Relaxed structures from a DFT study of interstitial O in MgF2 (P42/mnm)

They can include metastable forms and reference structures, such as a clean host or a free molecule. Learned potentials proposed many of the starting structures, and made any amorphous part.

A periodic cell (F52Mg26O, charge +1, atomic moments summing to 0.9 μB), relaxed in r2SCAN with forces of up to 0.14 eV/Å left:
79
Lattice="9.2388 0 -3.0447 0 4.6194 -9.1341 4.6194 9.2388 0" pbc="T T T"
F 8.367 5.53 -10.676
Mg 6.972 6.961 -10.679
F 10.163 8.333 -10.676
F 8.331 10.157 -10.64
Mg 11.525 11.53 -10.638
F 10.128 12.96 -10.64
F 10.666 6.019 -9.168
O 2.327 4.614 -9.135
Mg 9.231 4.635 -9.109
Mg 4.73 4.745 -9.145
F 1.373 6.054 -9.134
F 6.083 6.083 -9.144
F 3.229 7.827 -9.131
F 7.87 7.858 -9.147
Mg 4.628 9.244 -9.135
Mg 9.263 9.231 -9.13
F 10.631 10.64 -9.12
F 6.027 10.661 -9.139
F 7.888 12.427 -9.138
F 12.431 12.484 -9.137
F 5.512 3.731 -7.641
F 3.78 5.622 -7.574
F 8.343 5.552 -7.607
Mg 6.966 6.971 -7.607
F 10.154 8.321 -7.611
F 5.54 8.353 -7.609
F 3.708 10.137 -7.606
F 8.332 10.159 -7.625
F 12.953 10.175 -7.607
Mg 11.549 11.566 -7.609
F 5.455 12.85 -7.554
Mg 2.375 7.034 -7.535
Mg 6.871 11.45 -7.539
F 3.202 3.227 -6.131
F 7.843 3.225 -6.087
Mg 4.646 4.611 -6.075
Mg 9.231 4.619 -6.088
F 6.04 6.03 -6.108
F 10.643 5.995 -6.089
F 7.852 7.873 -6.092
Mg 4.62 9.241 -6.067
Mg 9.264 9.25 -6.092
F 10.652 10.644 -6.094
F 3.228 7.875 -6.025
F 6.018 10.605 -6.033
Mg 2.317 2.315 -4.566
Mg 6.945 2.303 -4.572
F 0.908 3.705 -4.563
F 5.539 3.692 -4.575
F 10.162 3.711 -4.556
F 3.714 5.529 -4.583
F 8.339 5.548 -4.57
Mg 11.53 6.899 -4.574
Mg 6.946 6.954 -4.595
F 5.538 8.338 -4.554
F 10.153 8.318 -4.574
F 8.345 10.163 -4.574
Mg 2.308 6.914 -4.544
F 12.981 10.137 -4.541
F 7.863 3.231 -3.062
F 3.235 3.262 -3.099
Mg 4.632 4.625 -3.07
Mg 9.233 4.64 -3.052
F 6.025 5.991 -3.115
Mg 9.262 9.234 -3.072
Mg 4.608 9.257 -3.062
F 1.432 1.403 -3.004
F 6.061 1.387 -3.043
F 10.626 6.013 -3.035
F 3.216 7.838 -3.032
F 7.827 7.848 -3.014
F 12.415 7.788 -3.039
Mg 13.769 9.128 -3.036
F 3.801 1.019 -1.581
Mg 2.38 2.415 -1.592
Mg 6.875 6.83 -1.607
F 5.477 8.247 -1.562
F 5.549 3.733 -1.531
F 3.718 5.516 -1.527
